First-principles data

Bi2SbTe3 [P3m1], under biaxial strain of +1% in the (0001) plane
functional: PBE0@PBE
remark: doubtful: the step to a band edge, which was taken from another method's bands, may not hold here
computed smallest direct gap: 0.531 eV

TiTaAl2 [P2/m]
functional: PBE
N(E) within ~0.2 eV of EF: 0.899 states/eV per atom
⟨vF⟩: 2.839 10⁵ m/s

Zr3Si5C8 [P3m1], -1% uniaxial strain parallel to [0001]
functional: HSE06
computed bandgap energy: 1.55 eV

SiO2 [P3121], under biaxial strain of +1.2% in the (0001) plane
functional: r²SCAN
static dielectric constant: 4.4
experiment: unstrained SiO2 (quartz, P3121): static permittivity = 4.52

Fe3AlC [Pm-3m], in the unit cell of Ti3AlC
functional: PBE
magnetic moment: 1.33 μB/atom

ZrSe2, sheet
functional: PBE
wavenumber of the lowest-lying optical phonon at the Brillouin zone centre (negative if imaginary): 95.19 cm⁻¹

Cr3GaO [Pm-3m], in the unit cell of Cr3GaN
functional: HSE06
highest spin magnetic moment among all atomic sites: 0.398 μ_B

ZnTeO4 [P2/c]
functional: PBE
remark: doubtful
hole effective mass mh* harmonically averaged over directions: 1.784 m0

YScN2 [Cm]
functional: LDA
remark: doubtful: it includes the strain energy of another functional's geometry
E_form: -2.22 eV atom⁻¹

monoclinic InSe [C2/m], +2.25% uniaxial strain along [010]
functional: PBE+D3
total energy per atom referenced to zero strain: 1.997 meV atom⁻¹
stress along the uniaxial loading direction (positive for tension): 1.063 GPa

Li2Zn2PAs [R3m], under biaxial strain of +2.4% in the (0001) plane
functional: CHGNet 0.3.0 (machine-learned potential)
cell volume per atom: 17.2 Å3/atom

KMgF3 fluoroperovskite
functional: LDA
computed bandgap energy: 7.27 eV

SnBiScTe4, two-dimensional crystal
functional: vdW-DF
computed bandgap energy: 0.82 eV

MgHg2ZnO4 [Pmmm], at 4 gigapascals
functional: PBE
cell volume per atom: 12.6 Å3/atom

ScInYN3 [P-3m1]
functional: PBE
stiffness matrix element C13: 83.61 GPa
stiffness matrix element C33: 335.2 GPa
stiffness matrix element C44: 94.52 GPa
Poisson's ratio (Voigt–Reuss–Hill average): 0.239
isotropic aggregate VP: 7.130 km s⁻¹
polycrystalline transverse sound velocity: 4.175 km s⁻¹

ScHf2Nb [Pmm2]
functional: rSCAN
remark: doubtful: it includes the strain energy of another functional's geometry
E_form: 0.09 eV atom⁻¹

HfPtS2Se2, two-dimensional crystal
functional: WC
remark: doubtful
EA: 4.85 eV

HfTiGe2Si2 [F222]
functional: PBEsol
unit cell dimension a: 4.983 Å
lattice constant b: 8.514 Å
c-axis lattice parameter: 8.829 Å
crystallographic density Dx: 7.585 g/cm3
mean nearest-neighbour distance: 2.623 Å
d_min(Ge–first shell): 2.613 Å

SnSi5Ge6 [Cm], +1.2% uniaxial strain parallel to [100]
functional: PBE
cell volume per atom: 23.4 Å3/atom

YFeO3 [Pm-3m]
functional: r²SCAN
remark: doubtful
cell volume per atom: 10.9 Å3/atom
experiment: YFeO3 (Pnma): volume = 11.19 Å³/atom (diffraction)

MoSeS [P-6m2], under biaxial strain of +1.5% in the (0001) plane
functional: RPBE
hole effective mass mh* harmonically averaged over directions: 0.766 m0

Sr3CuFe2O6 [P4/mmm]
functional: PBE
magnetic moment: 0.55 μB/atom

face-centered cubic Ru
functional: r²SCAN
N(E) within ~0.2 eV of EF: 1.058 states/eV per atom
⟨vF⟩: 6.915 10⁵ m/s

Nb2VRe [P2/m]
functional: PET-OMat-S (machine-learned potential)
cell volume per atom: 16.2 Å3/atom